How well do first-principles methods describe cubic Laves phase SrPd2 (Fd-3m)?

Density. Experiment gives 8.474 g/cm³ (Cu2Mg type (C15)). Calculations give 7.989 g/cm³ with DFT (PBE), 8.23 g/cm³ with DFT (r2SCAN) and 8.472 g/cm³ with DFT (PBEsol).

Volume. Measurements give 19.77 Å³/atom (diffraction) and 19.97 Å³/atom (diffraction). Calculations give 21.42 Å³/atom with revPBE, 19.86 Å³/atom with revTPSS, 19.48 Å³/atom with AM05, 20.79 Å³/atom with DFT (PBE), 19.6 Å³/atom with DFT (PBEsol), 20.37 Å³/atom with MS-PBEl, 20.21 Å³/atom with DFT (r2SCAN), 20.07 Å³/atom with optB86b-vdW, 19.59 Å³/atom with PET-OMAD-S (machine-learned potential), 20.91 Å³/atom with SevenNet-l3i5 (machine-learned potential), 20.82 Å³/atom with PET-OMat-S (machine-learned potential), 20.01 Å³/atom with r2SCAN+rVV10, 18.95 Å³/atom with DFT (LDA) and 20.2 Å³/atom with r2SCAN+SOC.

Lattice constant a. Experiment gives 7.8 Å (Cu2Mg type (C15), X-ray diffraction) and 7.81 Å (MgCu2 type). Calculations give 7.868 Å with DFT (r2SCAN), 7.933 Å with DFT (PBE) and 7.781 Å with DFT (PBEsol).